Computed values

crystal; space group; case; experiment; theory; volume [Å3/atom]
Ca4SiGeO8; F222; -; -; vdW-DF3-opt2; 13.5
Sr2Zn4AlInSi2; C2; -; -; vdW-DF-C09; 20.1
NiCuSn4; P4/mmm, tetragonal; -; -; AM05; 20.8
orthorhombic tridymite (silicon dioxide); C222_1, orthorhombic; uniaxial strain ε = +1.6% along [100]; unstrained SiO2 (C2221): volume 15.08 Å³/atom (diffraction); PET-OMAD-S+D3(BJ) (machine-learned potential); 14.7
NaZnAs; P-6m2, hexagonal; -; -; LDA; 21.3
Nb4InC2Te; P-6m2, hexagonal; -; -; r2SCAN; 16.0
Ti2TaMoNb2C6; C2, monoclinic; -1.5% (001) biaxial strain; -; PBEsol; 10.3
AgGaS2 (silver thiogallate); C2/m, monoclinic; -; AgGaS2 (I-42d): volume 21.15 Å³/atom (diffraction); PET-MAD-S 1.6+D3(BJ) (machine-learned potential); 20.1
Ti4Cr; I4/m, tetragonal; +3% (001) biaxial strain; -; AM05; 16.0
Sc2Co4BCSi2; Amm2, orthorhombic; -; -; PBEsol; 11.2
V3B4; Immm; -; volume 8.62 Å³/atom (295 K, diffraction); SOGGA11; 9.0
CuPt-type In0.5Ga0.5P; -; -; -; GFN1-xTB (tight binding); 24.1